With GGA-PBEsol, we obtain for NbMgO3 in Cmcm, no. 63 an average volume per atom of 15.3 Å3/atom.
With GGA-PBEsol, we obtain for NiBa3O4 in R-3c, no. 167 (uniaxial strain ε = +2% along [0001]) an average volume per atom of 18.0 Å3/atom.
With r²SCAN, we obtain for PdTa4 in I4/m, no. 87 an average volume per atom of 17.4 Å3/atom.
Calculations on La2Pd4GaAl3 in P-4m2 (-2.4% uniaxial strain along [001]) with GGA-PBEsol yield an average volume per atom of 19.2 Å3/atom.
Calculations on Zn2Ba4PNAs2 in Pm, no. 6 (-0.5% isotropic strain within the (001) plane) with r²SCAN yield an average volume per atom of 28.7 Å3/atom.
Calculations on Ru7Zr in Fm-3m, no. 225 with GGA-PBEsol yield an average volume per atom of 14.1 Å3/atom.
With GGA-PBEsol, we obtain for Pb3CdS4 in I4/mmm an average volume per atom of 24.3 Å3/atom.
Calculations on CdGeTeO6 in P-31c, no. 163 with GGA-PBEsol yield an average volume per atom of 12.0 Å3/atom.
With GGA-PBEsol, we obtain for Hg2Sn2AsSb3 in Fmm2 an average volume per atom of 32.8 Å3/atom.
Calculations on MgCa3 in Cmcm, no. 63 with MEAM (force field) yield an average volume per atom of 37.0 Å3/atom.
Calculations on Au3Ta in Pmmn, no. 59 with HSE yield an average volume per atom of 17.2 Å3/atom.
Calculations on ZrRuSi in Pnma with r²SCAN yield an average volume per atom of 16.1 Å3/atom. As measured, ZrRuSi (P-62m) has a volume of 15.78 Å³/atom (diffraction).
With GGA-PBEsol, we obtain for Cu3AgSr4 in Pmm2, no. 25 (uniaxial strain ε = +1% along [100]) an average volume per atom of 28.0 Å3/atom.
With HSE, we obtain for TaW6Mo in P4/mmm an average volume per atom of 16.0 Å3/atom.
With MACE-MPA-0 (machine-learned potential), we obtain for InB3N4 in Cm, no. 8 an average volume per atom of 11.1 Å3/atom.
With MS-B86bl, we obtain for Fe3Ti in Pm-3m, no. 221 (remark: doubtful) an average volume per atom of 12.4 Å3/atom.
Calculations on ordered Hg0.5Zn0.5Te in P63mc, no. 186 with Stillinger-Weber (force field) yield an average volume per atom of 30.9 Å3/atom.
With r²SCAN, we obtain for Zr4MgN5 in Immm, no. 71 an average volume per atom of 11.8 Å3/atom.
Calculations on delafossite CuAlO2 in R-3m (+1% uniaxial strain along [0001]) with GGA-PBEsol yield an average volume per atom of 10.1 Å3/atom. As measured, unstrained CuAlO2 (R-3m) has a volume of 10.04 Å³/atom (diffraction).
With r²SCAN, we obtain for Rb2I3BrF2 in I4mm an average volume per atom of 34.5 Å3/atom.
With MACE-MPA-0 (machine-learned potential), we obtain for PtNiF6 in R-3, no. 148 an average volume per atom of 12.9 Å3/atom. Experimentally, it has a volume of 12.00 Å³/atom (diffraction).
With SevenNet-l3i5 (machine-learned potential), we obtain for Y4CoCuPd in P2/m an average volume per atom of 23.4 Å3/atom.
With HSE, we obtain for Mn2Fe5Al in I4/mmm (remark: doubtful: the cell isn't fully relaxed) an average volume per atom of 12.8 Å3/atom.
With r2SCAN+D3(BJ), we obtain for Sn2NbZrSe8 in Pm, no. 6 an average volume per atom of 25.7 Å3/atom.